Calculated properties

PBEsol gives BaSi2 [P6/mmm, No. 191] (under an applied pressure of 0.5 GPa) (remark: without LO-TO splitting) a maximum zone-center phonon frequency (no LO-TO splitting) of 443 cm^-1. In the lab, BaSi2 (orthorhombic, Pnma) shows a highest zone-centre phonon of 486 cm⁻¹ (film, Raman microscopy). PBE gives HfSi3O8 [P2, No. 3] a static relative permittivity of 18.6. PBEsol gives InGa3Al2P6 [P-4m2, No. 115] an electron band mass of 0.34 m₀. Stillinger-Weber (force field) predicts that Cd3Hg3S5Se [P3m1, No. 156] has a volume per atom of 25.4 Å^3/atom. HSE06@PBE predicts that Li2HfWS6 [R3, No. 146] has a calculated minimum vertical band gap of 1.574 eV. PBE gives Cu4AlGa3O8 [P-3m1] an electron band mass of 0.54 m₀. HSE06@PBE predicts that SbSe2 [C2/c] (remark: doubtful: the step to a band edge, which was taken from another method's bands, may not hold here) has a calculated bandgap of 0.68 eV. MS2 gives CoNiGeSi [Pmn21] a calculated bandgap of 0.00 eV. LDA predicts that BaCuP [P63/mmc, No. 194] (+0.5% [0001] uniaxial strain) has an a-axis length of 4.084 Å, a lattice constant c of 9.197 Å, a volumetric mass density of 5.796 g cm⁻³, a mean nearest-neighbour (NN) spacing of 2.670 Å, a shortest center-to-vertex distance in the Ba coordination polyhedron of 3.293 Å and a longest Ba–X distance (X = first-shell neighbor) of 3.293 Å. Experiment gives unstrained BaCuP (P63/mmc) a = 4.239 Å (X-ray diffraction). BLYP gives a sheet of Cd2FeO6 (remark: doubtful: the run may have ended in a false, metastable or unconverged electronic or spin state) a work function Φ of 7.63 eV. LDA gives CuZnNI [R3m, No. 160] a calculated bandgap of 0.00 eV. PBE gives a sheet of SnGeBi4Te8 an ionization potential of 4.05 eV. PBEsol predicts that ordered Hf0.5Zr0.5Se2 [P4/nbm, No. 125] (remark: doubtful: the gap is so narrow that the bands may be inverted) has a directionally averaged hole effective mass (harmonic mean) of 0.152 m₀. PET-MAD-S 1.6 (machine-learned potential) gives TaO2F [P4/mmm, No. 123] (-2.4% [001] uniaxial strain) a lowest optical-branch frequency at the BZ center (negative for an imaginary mode) of -120.8 cm^-1. PBEsol gives ZrNbCN [P4/mmm, No. 123] (-0.5% [001] uniaxial strain) an a-axis length of 3.207 Å, a lattice constant c of 4.454 Å, a volumetric mass density of 7.617 g cm⁻³, a mean nearest-neighbour (NN) spacing of 2.227 Å, a shortest center-to-vertex distance in the Nb coordination polyhedron of 2.227 Å and a longest Nb–X distance (X = first-shell neighbor) of 2.268 Å. PBE gives HgCoOSe [P3m1] (remark: not the ground state) a DOS near E_F (about ±0.2 eV) of 0.747 states/eV per atom, a mean Fermi velocity ⟨v_F⟩ of 3.923 10⁵ m/s, a spin polarization around the Fermi energy of 0.43 % and a largest local spin magnetic moment μ_spin of 1.745 μ_B.